{"formula": "YB3O6", "sg": "C2", "xc": "HSE06", "calculated direct band gap [eV]": 6.89, "crystallographic density Dx [g cm⁻³]": 2.91, "decomposition energy (negative if stable) [meV per atom]": 13}
{"formula": "Ca3LaBi3", "sg": "R3c", "xc": "HSE06", "calculated direct band gap [eV]": 0.91}
{"formula": "SrSiAs2", "sg": "I-42d", "xc": "r2SCANh", "calculated direct band gap [eV]": 1.84, "crystallographic density Dx [g cm⁻³]": 4.34, "decomposition energy (negative if stable) [meV per atom]": 31}
{"formula": "lutetium magnesium vanadium oxide (LuMgV2O6)", "sg": "P1", "xc": "HSE06", "calculated direct band gap [eV]": 2.11, "crystallographic density Dx [g cm⁻³]": 6.21}
{"formula": "LaGdCl6", "sg": "P-1", "xc": "HSE06", "calculated direct band gap [eV]": 5.47}
{"formula": "rubidium mercury oxide (Rb2HgO2)", "sg": "I4/mmm", "xc": "HSE06", "calculated direct band gap [eV]": 3.65}
{"formula": "cesium strontium scandium bromide (Cs2SrScBr6)", "sg": "P-6m2", "xc": "HSE06", "calculated direct band gap [eV]": 1.52}
{"formula": "Cs-Sr-Mg-Bi compound Cs2SrMgBi2", "sg": "Pccm", "xc": "HSE06", "calculated direct band gap [eV]": 1.36}
{"formula": "sodium copper vanadium fluoride (Na2CuV2F14)", "sg": "C2", "xc": "HSE06+D3", "calculated direct band gap [eV]": 3.25, "crystallographic density Dx [g cm⁻³]": 3.14}
{"formula": "wurtzite-derived MoZn3N4", "xc": "HSE06", "calculated direct band gap [eV]": 3.68, "crystallographic density Dx [g cm⁻³]": 5.93, "decomposition energy (negative if stable) [meV per atom]": -69}
{"formula": "tetragonal TiCaO3 perovskite", "experiment": "TiCaO3 (orthorhombic perovskite, Pnma): smallest direct gap 3.5 eV (Gamma-Gamma, approximate); TiCaO3 (orthorhombic phase II, Pnma): density 4.1 g/cm³ (298 K)", "xc": "r2SCANh", "calculated direct band gap [eV]": 3.61, "crystallographic density Dx [g cm⁻³]": 4.07, "decomposition energy (negative if stable) [meV per atom]": 17}
{"formula": "cadmium nickel manganese fluoride (CdNi3Mn6F20)", "sg": "P2", "xc": "r2SCAN+U", "calculated direct band gap [eV]": 2.82}
{"formula": "BeCN2", "sg": "P-4m2", "xc": "r2SCAN", "calculated direct band gap [eV]": 3.31}
{"formula": "Mg2AlCr3O8", "sg": "R-3m", "xc": "r2SCAN+U", "calculated direct band gap [eV]": 3.41}
{"formula": "CrVO4-type InPO4", "sg": "Cmcm", "experiment": "density 4.9 g/cm³ (orthorhombic, 298 K)", "xc": "HSE06", "calculated direct band gap [eV]": 4.76, "crystallographic density Dx [g cm⁻³]": 4.73}
{"formula": "ZrOTe", "sg": "R-3m", "xc": "HSE06", "calculated direct band gap [eV]": 0.84}
{"formula": "calcium magnesium arsenide (CaMg2As2)", "sg": "P-3m1", "xc": "HSE06", "calculated direct band gap [eV]": 2.46}
{"formula": "CdCN2", "sg": "R-3m", "xc": "r2SCANh", "calculated direct band gap [eV]": 3.52, "crystallographic density Dx [g cm⁻³]": 4.81, "decomposition energy (negative if stable) [meV per atom]": -11}
{"formula": "Rb2S", "sg": "Pnma", "xc": "HSE06", "calculated direct band gap [eV]": 3.12}
{"formula": "RbLuCdF6", "sg": "Imma", "xc": "HSE06", "calculated direct band gap [eV]": 6.32}
{"formula": "Rb3HgF5", "sg": "C2/c", "xc": "HSE06", "calculated direct band gap [eV]": 3.90}
{"formula": "strontium arsenide (SrAs)", "sg": "P-62m", "xc": "HSE06", "calculated direct band gap [eV]": 1.52}
{"formula": "ordered Cs2SbI1.5Cl4.5", "sg": "P4/nmm", "xc": "HSEsol", "calculated direct band gap [eV]": 0.77, "calculated band gap including spin-orbit coupling [eV]": 0.75, "crystallographic density Dx [g cm⁻³]": 3.82, "decomposition energy (negative if stable) [meV per atom]": 32}
{"formula": "LiNaCO3", "sg": "P1", "xc": "HSE06", "calculated direct band gap [eV]": 6.65}
{"formula": "thallium cadmium fluoride (TlCdF3)", "sg": "Pnma", "xc": "HSE06", "calculated direct band gap [eV]": 3.94}
{"formula": "indium vanadium oxide (InVO4)", "sg": "Cmcm", "xc": "HSE06", "calculated direct band gap [eV]": 4.71}
{"formula": "barite-type BaSeO4", "xc": "HSE06", "calculated direct band gap [eV]": 6.32, "crystallographic density Dx [g cm⁻³]": 4.81, "decomposition energy (negative if stable) [meV per atom]": -139}
{"formula": "barium magnesium tantalum nitride (BaMgTaN3)", "sg": "I4mm", "xc": "HSE06", "calculated direct band gap [eV]": 2.56}
{"formula": "LiPO3", "sg": "Pbcn", "experiment": "LiPO3 (phase not stated): density 2.55 g/cm³ (powder, 293 K)", "xc": "HSE06", "calculated direct band gap [eV]": 7.83, "crystallographic density Dx [g cm⁻³]": 2.51, "decomposition energy (negative if stable) [meV per atom]": 8}
{"formula": "CrBaSi4O10", "sg": "P4/ncc", "xc": "r2SCAN+U", "calculated direct band gap [eV]": 3.17}
{"formula": "ilmenite AgSbO3", "sg": "R-3", "experiment": "AgSbO3 (Fd-3m): band gap 2.3 eV (powder, spectroscopic ellipsometry)", "xc": "HSE06", "calculated direct band gap [eV]": 1.83}
{"formula": "thallium lutetium oxide (TlLuO2)", "sg": "R-3m", "xc": "HSE06+D3", "calculated direct band gap [eV]": 2.60, "calculated band gap including spin-orbit coupling [eV]": 2.37, "crystallographic density Dx [g cm⁻³]": 10.61, "decomposition energy (negative if stable) [meV per atom]": 46}